First-principles data

| Compound | Symmetry | Case | experiment | Functional | Remark | Computed direct gap Eg,dir [eV] |
|---|---|---|---|---|---|---|
| CaZnPH | R3̄m | (112̄0) surface, thickness t = 9.9 Å | - | vdW-DF3-opt1 | - | 1.043 |
| Pb3Se2Te | P-3m1 | (11-20) surface, 6.6 Å film | - | r²SCAN+rVV10 | doubtful: the gap is so narrow that the bands may be crossed or inverted | 0.214 |
| monoclinic Y2O3 | C2/m | - | Y2O3 (cubic bixbyite, Ia-3): optical gap = 5.71 eV (powder, diffuse reflectance) | r²SCAN+rVV10 | - | 4.762 |
| HgI₂ (mercury(II) iodide) | I4₁/amd | atomically thin sheet, layer number N = 1 | bulk HgI2 (tetragonal, P42/nmc): band gap = 2.13 eV (298 K) | rVV10 | - | 1.757 |
| γ-TeO2 | P212121 | - | TeO2 (alpha-TeO2 (paratellurite), P41212): smallest direct gap = 3.79 eV (powder, diffuse reflectance spectroscopy) | HSE06 | - | 4.584 |
| Cu₂InGaSe₂Te₂ | C2 | (100) surface, thickness t = 11.8 Å | - | HSE06 | - | 1.794 |
| MgLa₂SnO₆ | R3̄ | (112̄0) surface, thickness t = 8.5 Å | - | optB88-vdW | - | 2.829 |
| Sr₅N₂Se₂ | C2/m | (110) surface, thickness t = 9.2 Å | - | HSEsol | - | 1.604 |
| perovskite LuGaO₃ | - | - | - | TM | - | 4.069 |
| BaAl₂S₄ (barium thioaluminate) | I422 | (100) surface, thickness t = 7.7 Å | bulk BaAl2S4 (cubic, Pa-3): band gap = 4.1 eV | PBEsol | - | 3.533 |
| Pb₂SeTe | I4₁/amd | (101) surface, thickness t = 11.2 Å | bulk PbSe0.5Te0.5 (alloy, Fm-3m): band gap = 0.3 eV (300 K, optical gap) | r²SCAN | - | 1.087 |
| Ba₃Si₂As₄ | C2/c | (001) surface, thickness t = 12.9 Å | - | LDA | - | 0.932 |